Computed values

crystal; space group; case; measured; functional; remark; volume [Å3/atom]
Hf1 O5 W1; #6; (100) in-plane biaxial strain of -1.5%; -; CHGNet 0.3.0 (machine-learned potential); -; 13.9
Al1 As1 Ga3 P3; #8; (001) in-plane biaxial strain of +1.6%; -; PBE; -; 21.9
gamma-Si3N4; #227; (110) in-plane biaxial strain of +0.8%; unstrained Si3N4 (P63/m): volume 10.42 Å³/atom (diffraction); PET-OMAD-S (machine-learned potential); -; 8.4
Cd1 Li2 O4 Si1; #20; +1% uniaxial deformation along [001]; unstrained Cd1 Li2 O4 Si1 (Pnma): volume 11.11 Å³/atom (diffraction); PBE; -; 12.1
3R-MoSe2; #160; -; -; rev-vdW-DF2; -; 21.1
Al1 As5 Ga5 Sb1; #6; -; -; PET-OMat-S (machine-learned potential); -; 24.8
O6 Pb2 Ti1 Zr1; #160; (0001) in-plane biaxial strain of -0.5%; -; PBE; -; 13.8
ordered Mg0.75Zn0.25O; #166; +1% uniaxial deformation along [11-20]; -; revPBE+D3(BJ); -; 9.6
Mo1 Pt1 Se2 Te2; #156; -; -; rev-vdW-DF2; -; 23.3
CsCl-type FeRh; -; -; volume 13.41 Å³/atom (diffraction); SevenNet-0 (machine-learned potential); -; 13.7
K1 Nb1 S3; #160; -; -; r2SCAN; -; 23.9
ordered Hf0.25Zr0.75O2; #38; -; -; r2SCAN; -; 11.2
Hf1 Pt3 S1 Se7; #6; -; -; r²SCAN+D3(BJ)-ATM; doubtful: it relaxed to a cell whose proportions differ from the given one's by over 8%; 22.7
C6 Ta4 Ti1 W1; #12; (100) in-plane biaxial strain of +1.2%; -; r2SCAN; -; 11.0
Ga1 N2 W1; #194; -; -; SevenNet-l3i5 (machine-learned potential); -; 10.7
As2 Se3; #12; (100) in-plane biaxial strain of +1%; unstrained As2 Se3 (C2/m): volume 23.13 Å³/atom (diffraction); PET-OMat-S+D3(BJ) (machine-learned potential); -; 23.5